crystal & symmetry & system & method & remark & result & experiment \\
\hline
cubic Fe13Ge3 & Pm-3m, No. 221 & +3% strain along the [111] axis, no transverse cell relaxation & HSE06 & - & net magnetization 2.37 Bohr magnetons per atom & - \\
rhombohedral IrCoSi4 & R-3m, No. 166 & - & MACE-MPA-0 (machine-learned potential) & - & atomic volume 14.3 A^3/atom & - \\
rhombohedral PbMg4SSe4 & R3m, No. 160 & - & HSE06 & - & theoretical lowest direct band-gap energy E_dir 2.620 eV & - \\
monoclinic PtPd2Ni6 & C2/m, No. 12 & - & PBEsol & - & average DOS within approximately ±0.2 eV of the Fermi level 1.603 states/eV per atom; spin polarization ratio near the Fermi energy -75.36 %; maximum local spin moment 0.793 μB & - \\
AuCu2In2 & I4mm & - & LDA & doubtful: it includes the strain energy of another functional's geometry & formation energy 0.03 eV/atom & - \\
KScSeTe & R3m & - & vdW-DF3-opt2 & doubtful: it includes the strain energy of another functional's geometry & formation energy -1.50 eV/atom & - \\
SnSe & Pm-3m & - & optPBE-vdW & - & atomic volume 25.8 A^3/atom & SnSe (Fm-3m): volume = 27.27 Å³/atom (diffraction) \\
Cs2MgPb & Cmcm & - & PBEsol & without LO-TO splitting & highest phonon wavenumber at q = 0 (without LO–TO splitting) 274 1/cm & - \\
orthorhombic CrNi3 & Pmmm, No. 47 & ε_biax = +0.5% in the (001) plane & PET-OMat-S (machine-learned potential) & - & atomic volume 10.9 A^3/atom & - \\
TaNb2MoCo8 & P3m1 & at 2.5 GPa & r2SCAN & - & net magnetization 1.19 Bohr magnetons per atom & - \\
trigonal NbTi2S2Se4 & P3m1, No. 156 & - & rev-vdW-DF2 & - & atomic volume 21.4 A^3/atom & - \\
cubic Cr3Ir & Pm-3n, No. 223 & ε_biax = +1.5% in the (001) plane & r2SCAN+rVV10 & - & atomic volume 12.4 A^3/atom & unstrained Cr3Ir (Pm-3n): volume = 12.85 Å³/atom (diffraction) \\
tetragonal Mg2SnSiN4 & I-42m, No. 121 & +1% strain along the [001] axis, no transverse cell relaxation & PBEsol & - & optical transition energy (median) 6.697 eV; strain energy per atom 0.817 meV atom⁻¹; axial stress under uniaxial loading (tensile positive) 2.348 GPa & - \\
monoclinic La3YAu4Si4 & C2/m, No. 12 & - & r2SCAN & - & atomic volume 22.7 A^3/atom & - \\
tetragonal CaAuGa3 & I4mm, No. 107 & - & PBEsol & without LO-TO splitting & highest phonon wavenumber at q = 0 (without LO–TO splitting) 221 1/cm & - \\
hexagonal TiIrGe & P-62m, No. 189 & - & PBEsol & without LO-TO splitting & highest phonon wavenumber at q = 0 (without LO–TO splitting) 300 1/cm & - \\